Comparing methods with experiment: lattice constant a

### VFeO3 (R-3)
| source | value | notes |
|---|---|---|
| PBE+U | 5.12 Å | calculated |
| expt. | 5.026 Å | ilmenite |

### LaRhAsO (P4/nmm)
| source | value | notes |
|---|---|---|
| r2SCAN | 4.112 Å | calculated |
| expt. | 4.123 Å | - |

### SrAuBi (P63/mmc)
| source | value | notes |
|---|---|---|
| PBE | 4.897 Å | calculated |
| r2SCAN | 4.853 Å | calculated |
| expt. | 4.792 Å | 295 K, X-ray diffraction |
| expt. | 4.795 Å | diffraction |

### Heusler ScNi2Ga
| source | value | notes |
|---|---|---|
| PBEsol | 5.961 Å | calculated |
| r2SCAN | 5.987 Å | calculated |
| expt. | 6.025 Å | - |